We ran GGA-PBE on rhombohedral Bi(11-20) surface (9.2 Å slab) (remark: doubtful) and found that its electronic density of states near the Fermi level (within about 0.2 eV) is 0.221 states/eV per atom.
We ran GGA-PBEsol on CuPt-ordered InGaAs2(11-20) surface (8.3 Å slab) and found that its average nearest-neighbor distance is 2.496 Å, its separation of the film's two opposite outermost atomic planes is 7.069 Å and its shortest interatomic contact is 2.446 Å.
When B2 TiOs(110) surface (13.0 Å slab) is calculated with GGA-PBE, the surface energy γ is 2.9 J/m².
We ran MACE-MPA-0 (machine-learned potential) on MgCdZnO3 (space group #156) and found that its formation enthalpy is -1.8 eV/atom.
When the (110) surface of Ti (space group Fm-3m) (12.9 Å film) is calculated with SevenNet-l3i5 (machine-learned potential), the surface energy γ is 1.4 J/m². In experiments on Ti (phase not stated), the mean surface energy is 1.7 J/m² (high temperature, printed temperature unit doubtful).
We ran LDA on the neutral F_i defect in MoSeTe (space group #187) (relative to the pure elements, supercell of 24 atoms) (remark: doubtful: it includes the strain energy of another functional's geometry) and found that its formation energy E_f is -0.9 eV.
We ran HSE06@PBE on a sheet of SnPtSSe3 (space group C2/m) (1 layer) and found that its calculated smallest direct gap is 1.798 eV.
We ran r²SCAN on Pt3In7 (space group #229) and found that its lattice constant a is 9.516 Å. Experiment gives it a = 9.435 Å (D8f).
When K2MgH2F2(001) surface (space group #139) (19.9 Å slab) is calculated with HSE06@PBE, the ionization potential is 5.1 eV.
When Cu2Al3(10-11) surface (space group #164) (8.8 Å slab) is calculated with EAM (force field), the surface energy γ is 1.1 J/m².
When ZrNF(110) surface (space group #216) (5.5 Å slab) is calculated with AM05, the surface energy γ is 1.2 J/m².
When RhCo2(001) surface (space group #71) (15.4 Å slab) is calculated with LDA, the WF is 4.8 eV.
When ZrTiN2 (space group #166) is calculated with LDA, the lattice constant a is 3.085 Å and the cell parameter along the c axis is 15.06 Å.
We ran r²SCAN on zircon-type HfSiO4 and found that its average nearest-neighbor distance is 1.705 Å, its lattice constant a is 6.582 Å, its cell parameter along the c axis is 5.972 Å and its average nearest-neighbor distance around Hf (CN = 8) is 2.191 Å. As measured, it has a = 6.58, c = 5.98 Å (hafnon, zircon type, X-ray diffraction).
We ran PBE+rVV10L on the (010) surface of orthorhombic NiGe (space group Pnma) (5.2 Å film) (remark: doubtful: it includes the strain energy of another functional's geometry) and found that its surface energy γ is 1.6 J/m².
We ran SCAN on a sheet of 2H-MoTe2 (space group P63/mmc) (1 layer) and found that its calculated electronic band gap is 1.2 eV. Measurements on MoTe2 (1H hexagonal monolayer, P63/mmc) find a band gap of 1.9 eV (monolayer, film, 9 K, scanning tunneling spectroscopy).
When a sheet of SnZnSSe (space group R3m) (3 layers) is calculated with HSE06@PBE (remark: doubtful), the ionization potential is 5.3 eV.
When In3P2Sb (space group #44) is calculated with r²SCAN, the lattice constant a is 4.324 Å, the lattice parameter b is 12.98 Å, the cell parameter along the c axis is 6.112 Å, the ρ is 5.114 g/cm³, the average nearest-neighbor distance is 2.600 Å and the shortest interatomic contact is 2.562 Å.
We ran GGA-PBEsol on theta-Al2O3(001) surface (21.7 Å slab) (remark: doubtful: it includes the strain energy of another functional's geometry) and found that its surface energy γ is 2.1 J/m². In experiments on Al2O3 (phase not stated), the mean surface energy is 0.905 J/m² (polycrystal).
We ran PET-OMAD-S (machine-learned potential) on In4AlGaP6 (space group P1) and found that its formation enthalpy is -0.3 eV/atom.
We ran r²SCAN on PtCu2(001) surface (space group #71) (11.9 Å slab) (remark: doubtful: it includes the strain energy of another functional's geometry) and found that its surface energy γ is 1.6 J/m².
When a two-dimensional crystal of In3GaSe4 (space group #8) (1-layer-thick film) is calculated with PBEsol+D3(BJ), the calculated electronic band gap is 1.5 eV.
We ran MACE-MPA-0 (machine-learned potential) on TaNbC2(110) surface (space group #123) (6.6 Å slab) and found that its surface energy γ is 1.8 J/m².
We ran GGA-PBEsol on SrTaNO2(010) surface (space group #26) (17.2 Å slab) and found that its CBM depth below vacuum is 4.0 eV.
When NiCuSi(110) surface (space group #216) (9.5 Å slab) is calculated with PET-OMat-S (machine-learned potential), the surface energy γ is 1.4 J/m².
When a two-dimensional crystal of GeC (space group #194) (1-layer-thick film) is calculated with LDA, the ionization potential is 4.7 eV.
We ran GGA-PBE on SiGeN2O (space group #9) and found that its E_mix (ref. Ge2N2O and Si2N2O, both Cmc21) is 2.164 meV atom⁻¹.
We ran GGA-PBE on GaAlAsSb (space group #160) (with +2% equibiaxial strain parallel to (0001) in the ordered crystal's frame) and found that its lattice constant a is 4.307 Å and its cell parameter along the c axis is 20.57 Å.
We ran GGA-PBEsol on the (010) surface of Zr2NbN3 (space group Immm) (6.8 Å film) (remark: doubtful: it includes the strain energy of another functional's geometry) and found that its surface energy γ is 1.6 J/m².
We ran SevenNet-l3i5+D3(BJ) (machine-learned potential) on Cd3HgTe4 (space group P-43m) and found that its maximum zone-centre vibrational frequency of the computational cell is 151.7 cm⁻¹ and its E_mix (ref. HgTe and CdTe, both F-43m) is 3.488 meV atom⁻¹.
We ran GGA-PBEsol on Zn3InAl6 (space group #1) and found that its average nearest-neighbor distance around In (CN = 12) is 2.924 Å.
When a slab model of the (001) surface of AgCuSn (about 13 Å thick, with gold in place of the outermost tin) is calculated with PBEsol+D3(BJ) (remark: doubtful), the WF is 4.6 eV.